Computed values

1. Fe-Co-Pd compound Fe₂CoPd [Amm2]: PBEsol calculated band gap 0.00 eV
2. rhombohedral bismuth ferrite [R3c], under biaxial strain of +0.75% in the (0001) plane: PBEsol calculated band gap 0.84 eV
3. BaSrScTaO₆ [F4̄3m]: r2SCAN0 calculated band gap 5.83 eV
4. Ge₂Sb₂Se₅ [Cm]: r2SCAN (remark: doubtful: the gap is so narrow that the bands may be crossed or inverted) calculated band gap 0.11 eV
5. hafnium telluride (Hf₃Te₄) [R3̄m], under biaxial strain of +1.5% in the (0001) plane: r2SCAN calculated band gap 0.00 eV
6. MoWSSe₃ [P3m1], [0001] axis strained uniaxially by -3%: rev-vdW-DF2 calculated band gap 0.63 eV
7. lanthanum scandate (LaScO₃) [P3m1], at 6 GPa: LDA calculated band gap 3.55 eV; vs measured: LaScO3 (Pnma) at ambient pressure: band gap = 6.0 eV (onset of optical conductivity)
8. lead cobalt tungsten sulfide (Pb₂CoWS₆) [Fm3̄m], at 8 GPa: PBE calculated band gap 0.00 eV
9. hafnium zirconium titanium oxide (HfZr₂TiO₈) [I4̄]: GW (G0W0@PBEsol) calculated band gap 5.34 eV
10. AlGaB₂N₄ [Amm2], [001] axis strained uniaxially by +1%: PW91 calculated band gap 3.10 eV
11. ordered Zr₀.₅Ti₀.₅S₂ [P3̄m1]: PBE+D3(BJ) (remark: doubtful: the gap is so narrow that the bands may be crossed or inverted) calculated band gap 0.06 eV
12. KCu2TaSe4 [Ama2], -2% biaxial strain in the (010) plane: PBEsol calculated band gap 1.44 eV